Computed values

formula; space group; case; experimental value; functional; remark; result
CoCu; P63/mmc; -; -; DFT (PBEsol); -; total magnetic moment per atom 0.79 μB per atom
GeHf2O6; C222; +2% biaxial strain in (100), no Poisson relaxation; -; hybrid DFT (HSE06); -; calculated band gap Eg 5.73 eV
K5Fe2VO6; I-42d; -; -; PBE+U; -; "lattice parameter a 8.660 Å; unit-cell parameter c 14.26 Å"
LaLuSe3; P2_1/m; -; -; PBEsol+D3(BJ); doubtful: it relaxed to a cell whose proportions differ from the given one's by over 8%; hole eff. mass (directional harmonic avg.) 0.856 m_0
CuInGeSe4; I-4; +1% biaxial strain parallel to (001); -; AM05; -; mean atomic volume 25.7 Å3/atom
InBNSb; P3m1; -; -; PET-MAD-S 1.6 (machine-learned potential); -; mean atomic volume 17.4 Å3/atom
Hf2Zr2NbN5; R3m; -; -; DFT (PBE); -; "lattice parameter a 3.217 Å; unit-cell parameter c 39.19 Å; crystallographic density Dx 9.959 g cm⁻³; mean nearest-neighbour distance 2.255 Å; min. N–1NN distance 2.226 Å; longest N bond length in the first coordination shell 2.309 Å"
rutile TiO2; -; -; highest zone-centre phonon 826 cm⁻¹ (rutile, B2g, highest Raman-active mode); DFT (r2SCAN); without LO-TO splitting; highest optical phonon frequency at Γ 812 1/cm
CoPtAl2; Fm-3m; -; -; DFT (PBEsol); -; total magnetic moment per atom 0.25 μB per atom
In4NPAs2; Cm; +1.6% biaxial strain parallel to (001); -; DFT (PBEsol); -; "lattice parameter a 15.24 Å; b lattice parameter 4.134 Å; unit-cell parameter c 6.982 Å; crystallographic density Dx 5.614 g cm⁻³; mean nearest-neighbour distance 2.393 Å; min. As–1NN distance 2.568 Å"
In4Al2As5Sb; Cm; -; -; revTPSS; doubtful: it includes the strain energy of another functional's geometry; E_form -0.19 eV atom⁻¹
GaYN2; P3m1; -; -; DFT (PBE); -; calculated band gap Eg 0.85 eV
W6FeNi; Pm-3; -; -; DFT (r2SCAN); -; total magnetic moment per atom 0.38 μB per atom
Au2CuSn3; C2/m; -; -; DFT (PBE); -; "lattice parameter a 13.25 Å; b lattice parameter 4.357 Å; unit-cell parameter c 9.277 Å; crystallographic density Dx 10.10 g cm⁻³; mean nearest-neighbour distance 2.739 Å; cell angle beta (conventional cell) 91.40 degrees"
Hf3Ta3BC5; Cm; +0.8% biaxial strain in the (001) plane; -; DFT (PBEsol); -; "longest C bond length in the first coordination shell 2.322 Å; lattice strain perpendicular to the (001) planes -0.474 %"
ordered Hf0.4Ti0.6N; R-3m; +2.4% [0001] uniaxial strain; -; DFT (PBEsol); -; ⟨ε⊥⟩ -0.666 %
BiSbO4; P-4m2; -; -; PBE+D3; -; average DOS within approximately ±0.2 eV of the Fermi level 0.251 states/eV per atom
HfZr2NbO8; P-4m2; +1.5% biaxial strain parallel to (001); -; DFT (PBE); -; mean atomic volume 11.5 Å3/atom
LiAg2; P2/m; +1.5% [010] uniaxial strain; -; SevenNet-l3i5 (machine-learned potential); -; "strain energy 0.410 meV atom⁻¹; uniaxial stress (tension positive) 0.488 GPa"
NiCuSn3; P3m1; -; -; PET-OMat-S (machine-learned potential); -; mean atomic volume 20.6 Å3/atom
Zn6S3Se2Te; P3m1; -; -; PET-MAD-S 1.6 (machine-learned potential); -; K0 64 GPa
CdSnO2; P4/nmm; external pressure of 0.5 GPa; -; PBE+D3(BJ); -; effective mass of electrons 0.60 m_0
wurtzite InN; -; -; band gap 0.7 eV (photoluminescence); HSEsol; -; calculated band gap Eg 0.68 eV
WSbO5; Pnma; -; -; DFT (PBEsol); -; "crystallographic density Dx 5.476 g cm⁻³; mean nearest-neighbour distance 1.910 Å; lattice parameter a 11.05 Å; b lattice parameter 5.612 Å; unit-cell parameter c 7.538 Å; mean bond length between the Sb site and its 4 nearest neighbours 1.956 Å"